Calculated properties

According to PBEsol, β-zinc pyrophosphate has a calculated minimum vertical band gap of 4.160 eV.
At the GW (G0W0 from PBE) level, Si2N2O (disilicon dinitride oxide) [Cmc21] shows a calculated minimum vertical band gap of 7.093 eV.
According to HSE06@PBE, Mg2LaTaO6 [R-3] has a calculated minimum vertical band gap of 6.132 eV.
At the PBE+D3(BJ) level, GeSi2N4 [Cc] (-0.5% isotropic strain within the (010) plane) shows a calculated minimum vertical band gap of 3.378 eV.
At the SCAN level, HCdOCl [P63mc] shows a calculated minimum vertical band gap of 3.030 eV.
At the PBE level, a sheet of Sb8Se6Te5S (+2% biaxial strain in its plane) shows a calculated minimum vertical band gap of 0.679 eV.
At the HSE06 level, Li4GeCO6 [C2] (pressure: 16 GPa) shows a calculated minimum vertical band gap of 6.811 eV.
At the PBE level, BC2N [Pmm2] ([010] axis strained uniaxially by +3%) shows a calculated minimum vertical band gap of 1.528 eV.
At the HSE06@PBE level, YLaSi2O7 [C2] shows a calculated minimum vertical band gap of 6.686 eV.
At the GW (G0W0 from PBE) level, ordered Ga0.75Al0.25P [P-4m2] (lattice fixed to that of Ga3AlAs4) shows a calculated minimum vertical band gap of 1.520 eV.
At the GW (G0W0 from PBE) level, SnGe2Se3 [Cm] (remark: doubtful: the step to a band edge, which was taken from another method's bands, may not hold here) shows a calculated minimum vertical band gap of 0.168 eV.
According to HSEsol, YTaO4 (yttrium tantalate) [P-4m2] (pressure: 4 GPa) has a calculated minimum vertical band gap of 4.298 eV. Experiment gives YTaO4 (C2/c) at ambient pressure an optical gap of 5.0 eV (single crystal, absorption edge from Tauc plots of polarized transmittance).
According to r²SCAN, Cu2ScAlO4 [C2/m] (+1% strain along [010], no Poisson relaxation) has a calculated minimum vertical band gap of 2.324 eV.
At the LDA level, SnPtSe4 [P2/c] (-1.6% uniaxial strain along [010]) (remark: doubtful: the gap is so narrow that the bands may be crossed or inverted) shows a calculated minimum vertical band gap of 0.065 eV.
At the HSE06@PBE level, InGa4AlP6 [R3] (+2% biaxial strain in the (0001) plane, other dimensions held) shows a calculated minimum vertical band gap of 1.784 eV.
According to BLYP, PbSrZr2O6 [P4/mmm] (at 6 GPa) has a calculated minimum vertical band gap of 3.194 eV.